DFT results

When K2S [Fm-3m, No. 225] is calculated with DFT (PBEsol), the volume is 32.6 Å³/atom. In experiments on it, the volume is 33.65 Å³/atom (diffraction).
When ZnSe (uniaxial [001] strain of -0.8%) is calculated with PET-OMAD-S+D3(BJ) (machine-learned potential), the volume is 21.6 Å³/atom. Experiment gives unstrained ZnSe (F-43m) a volume of 22.76 Å³/atom (diffraction).
We ran GW (G0W0@PBE) on rock-salt SrSe [Fm-3m, No. 225] (+1.5% isotropic strain within the (001) plane) and found that its calculated band gap is 3.51 eV. Measurements on unstrained SrSe (NaCl type, Fm-3m) find a band gap of 3.81 eV (single crystal, 2 K, indirect, X conduction band to Gamma valence band).
When InBPSb [R3m, No. 160] (+1.5% isotropic strain within the (0001) plane) is calculated with DFT (PBEsol), the calculated band gap is 0.46 eV.
When Rb4I3F [Pm-3m, No. 221] is calculated with DFT (PBEsol) (remark: doubtful: the cell and its end members may not have kept one structure), the energy of mixing from RbI and RbF in the Fm-3m structure is 140.6 meV/atom.
We ran DFT (PBEsol) on Ir and found that its volume is 14.1 Å³/atom. In experiments on it, the volume is 14.15 Å³/atom (diffraction).
When rock-salt BaS [Fm-3m] (at 3 GPa) is calculated with revTPSS, the volume is 31.1 Å³/atom. When BaS (Fm-3m) at ambient pressure is measured, the volume is 32.58 Å³/atom (diffraction).
When B2PSb [R3m] is calculated with MACE-MPA-0+D3(BJ) (machine-learned potential), the lowest optical phonon at the zone centre (negative if imaginary) is 123.2 cm⁻¹.